C10H8Cl2Cu2N2 (P21/c): theory against experiment

Volume
- experiment: 11.23 Å³/atom (100 K, diffraction)
- experiment: 11.51 Å³/atom (293 K, diffraction)
- calculated, r²SCAN+rVV10: 10.81 Å³/atom